Computed values

cubic HoIr (Pm-3m) by PBE+D3 -> E_f -0.84 eV per atom [observed: formation enthalpy -161 kJ/mol (298 K, high temperature calorimetry)]
tetragonal Cs5P5Se12 (P-4) by rev-vdW-DF2 -> E_f -0.62 eV per atom
rhombohedral ScCl3 (R-3) by MS2 -> E_f -2.30 eV per atom [observed: formation enthalpy -922 kJ/mol (298 K)]
orthorhombic BaZn2As2 by vdW-DF2 -> E_f -0.71 eV per atom
K2NiF4-type Sr2TiO4 by DFT-r2SCAN -> E_f -3.36 eV per atom [observed: formation enthalpy -2288 kJ/mol (298 K, Kubaschewski's thermochemical tables)]
B1 HoN by optB88-vdW -> E_f -1.99 eV per atom [observed: formation enthalpy -356 kJ/mol, or -1.84 eV/atom (rock salt)]
rock-salt YS (Fm-3m) by r2SCAN+rVV10 -> E_f -2.31 eV per atom
sillenite-type Bi12SiO20 by PBE+D3 -> E_f -1.43 eV per atom
tetragonal CoF2 (P4_2/mnm) by r2SCAN+U -> E_f -2.36 eV per atom [observed: formation enthalpy -671.5 kJ/mol, or -2.32 eV/atom (tetragonal, 298 K)]
tetragonal KAg2SbS4 (I-42m) by PBE0 -> E_f -0.49 eV per atom
AgTe (Pnma) by LAK (remark: it relaxed far from the starting structure) -> E_f -0.11 eV per atom
tetragonal Sr2CuO2Br2 (I4/mmm) by r2SCAN+D3 -> E_f -2.22 eV per atom